Volume, by material and method

Heusler ErPd2In. Calculations give 19.32 Å³/atom with GGA-PBE, 19.4 Å³/atom with CHGNet 0.3.0 (machine-learned potential) and 18.59 Å³/atom with GGA-PBEsol. In the lab it is 18.63 Å³/atom (diffraction).

hexagonal perovskite CsCuCl3 (P6122). Calculations give 26.43 Å³/atom with r2SCAN+rVV10, 26.43 Å³/atom with r2SCAN+U+rVV10 and 27.79 Å³/atom with r²SCAN. Measurements give 26.94 Å³/atom (diffraction).

LiCu2BP2O8(OH)2 (P212121). Calculations give 10.23 Å³/atom with r²SCAN and 10.22 Å³/atom with r2SCAN+U. Experiment gives 10.24 Å³/atom (296 K, diffraction).

tetradymite-type Bi2TeSe2. Calculations give 33.87 Å³/atom with GGA-PBE. In the lab it is 29.43 Å³/atom (diffraction).

NaMnAs (P4/nmm). Calculations give 19.01 Å³/atom with GGA-PBEsol, 18.2 Å³/atom with LDA and 20.49 Å³/atom with r²SCAN. Measurements give 20.87 Å³/atom (diffraction).

TbCo9Si4 (I4/mcm). Calculations give 12.09 Å³/atom with GGA-PBE and 12.05 Å³/atom with r²SCAN. Experiment gives 12.43 Å³/atom (diffraction).

YbAuSi (Imm2). Calculations give 19.52 Å³/atom with r²SCAN and 19.22 Å³/atom with r2SCAN+rVV10. Measurements give 19.49 Å³/atom (diffraction).

3R-MoS2 (R3m). Calculations give 18.38 Å³/atom with optB88-vdW, 16.83 Å³/atom with LDA and 17.78 Å³/atom with rev-vdW-DF2. In the lab it is 17.68 Å³/atom (diffraction), 17.61 Å³/atom (diffraction) and 17.73 Å³/atom (diffraction).